Calculated properties

Formula	Symmetry	Case	Functional	Result	experimental value
tetragonal BaTiO3	P4mm	-	rigid-ion Morse (force field)	energy relative to the Amm2 phase 0.00 meV atom⁻¹	-
SiC	P6_3/mmc	-	PBE	atomic volume 8.5 Å³/atom	SiC (51-layer polytype, R3m): volume = 10.34 Å³/atom (diffraction)
Pb2SnS2Se	Imm2	+2% uniaxial strain along [100]	LDA	atomic volume 25.1 Å³/atom	-
GeSiO4	P2_1/c	+0.5% uniaxial strain along [010]	HSE06@PBE	calculated Eg^dir 4.947 eV	-